First-principles data

Formula  Space group  Method  V/N [A^3/atom]  experimental value
D022 Al3Ta  I4/mmm, tetragonal  EAM (force field)  16.8  volume = 15.75 Å³/atom (293 K, diffraction)